{"compound": "orthorhombic barium chromium oxide (Ba₂CrO₄)", "space_group": "Pnma", "experiment": "Ba2CrO4 (Pna21): volume = 16.76 Å³/atom (diffraction)", "method": "r2SCAN+U", "cell volume per atom [A^3/atom]": 16.9}
{"compound": "cubic chromium telluride (CrTe₂)", "space_group": "Fd-3m", "method": "PBE", "electronic density of states at the Fermi level N(EF) [per eV per atom]": 0.64}
{"compound": "monoclinic magnesium cobalt fluoride (MgCo₄F₁₀)", "space_group": "C2", "system": "pair: Co Mg", "method": "a learned potential, in random cells that it relaxed and DFT didn't", "E_ord (MLIP energies, cells relaxed with the MLIP and not DFT) [meV per atom]": -1}
{"compound": "tetragonal lanthanum lutetium sulfide (LaLu₄S₅)", "space_group": "I4/mmm", "system": "no spin", "method": "r²SCAN", "cell volume per atom [A^3/atom]": 20.6}
{"compound": "rhombohedral lithium nickel iron oxide (LiNiFe₄O₈)", "space_group": "R3m", "method": "r2SCAN+U", "volumetric mass density [g/cm^3]": 4.84, "energy relative to competing phases [meV per atom]": 65}
{"compound": "tetragonal MnFeCo₄AlSi", "space_group": "P4/mmm", "method": "r²SCAN", "cell volume per atom [A^3/atom]": 11.1}
{"compound": "Ni2In-type Rb₂S", "method": "r2SCAN+rVV10", "bulk modulus K [GPa]": 22}
{"compound": "tetragonal cadmium arsenide (Cd₃As₂)", "space_group": "I-42d", "experiment": "Cd3As2 (tetragonal phase I, I41/acd): bulk modulus = 54 GPa (300 K, high-pressure powder XRD)", "method": "r2SCAN+rVV10", "bulk modulus K [GPa]": 53}
{"compound": "CsFeF4", "space_group": "P4/mmm", "method": "PBE", "volumetric mass density [g/cm^3]": 4.12, "energy relative to competing phases [meV per atom]": -4, "cohesive energy [eV per atom]": 4.17}
{"compound": "orthorhombic NaOH", "space_group": "Pbcm", "method": "r²SCAN", "magnetic moment per atom [μB/atom]": 0.00}
{"compound": "trigonal strontium zinc nitride (SrZn₂N₂)", "space_group": "P-3m1", "method": "r²SCAN", "clamped-ion permittivity ε∞ computed with the r2SCAN functional": 7.13}
{"compound": "monoclinic potassium lanthanum titanium sulfide (KLaTi₂S₆)", "space_group": "C2/m", "method": "r²SCAN", "bulk modulus K [GPa]": 26}
{"compound": "6H-Ba₃NiRu₂O₉", "method": "r²SCAN", "volumetric mass density [g/cm^3]": 6.73, "energy relative to competing phases [meV per atom]": -66, "cohesive energy [eV per atom]": 5.34}
{"compound": "trigonal rubidium platinum fluoride (Rb₂PtF₆)", "space_group": "P-3m1", "method": "r2SCAN+rVV10", "shear modulus [GPa]": 18, "modulus of elasticity in tension [GPa]": 46}
{"compound": "YAuCl6", "space_group": "C2", "method": "r2SCAN+rVV10", "volumetric mass density [g/cm^3]": 3.66, "energy relative to competing phases [meV per atom]": 74, "cohesive energy [eV per atom]": 3.51}
{"compound": "ZrOsB", "space_group": "Pmma", "method": "r²SCAN", "bulk modulus K [GPa]": 257}